[GGA-PBEsol] CoIrCu4In6 in C2/m, no. 12: density of states within about 0.4 eV of the Fermi energy = 0.366 states/eV per atom, shear modulus (VRH average) = 27.46 GPa, Young's modulus E in the Hill approximation = 76.72 GPa, highest zone-center phonon frequency of the computed cell = 180.1 cm⁻¹, Voigt-Reuss-Hill Poisson ratio ν_VRH = 0.397, v_L (polycrystal) = 3.947 km/s
[PET-OMAD-S (machine-learned potential)] ordered Sn0.25Si0.25Ge0.5 in Pmc2_1, no. 26, antimony atom occupying a tin lattice site (site 1 of 2), 1 in 8: energy of substitution = 0.4 eV
[r2SCAN+rVV10] MnWO4 in Cmcm, no. 63, neutral hydrogen interstitial, 36-atom cell, from the pure elements (remark: not the ground state; doubtful: it includes the strain energy of another functional's geometry): formation energy E_f = 1.3 eV
[GGA-PBEsol] titanite-type CaGe2O5 in C2/c, no. 15, niobium atom occupying a germanium lattice site (6-fold site), 1 in 8 (remark: doubtful: the moment doesn't fit the electron count, so bands are partly filled on this k-mesh): calculated largest gap near E_F = 2.716 eV, calculated electronic gap between occupied and empty levels = 0.000 eV
[HSE06] YTlSeTe in P-6m2, no. 187: cell length a = 4.286 Å, cell parameter along the c axis = 16.05 Å
[r2SCAN+SOC] CaLa2Te3 in P-3m1, (10-10) surface, 11.7 Å film: specific surface energy = 1.0 J/m2
[r²SCAN] Ru2AgCu3 (110) in Amm2, no. 38, 4.4 Å film: specific surface energy = 1.3 J/m2
[HSE06] β-Y2Si2O7: cell length a = 6.863 Å, unit cell dimension b = 8.997 Å, cell parameter along the c axis = 4.737 Å [experiment: a = 6.873, b = 8.97, c = 4.718 Å (298 K, on the paper's own axes)]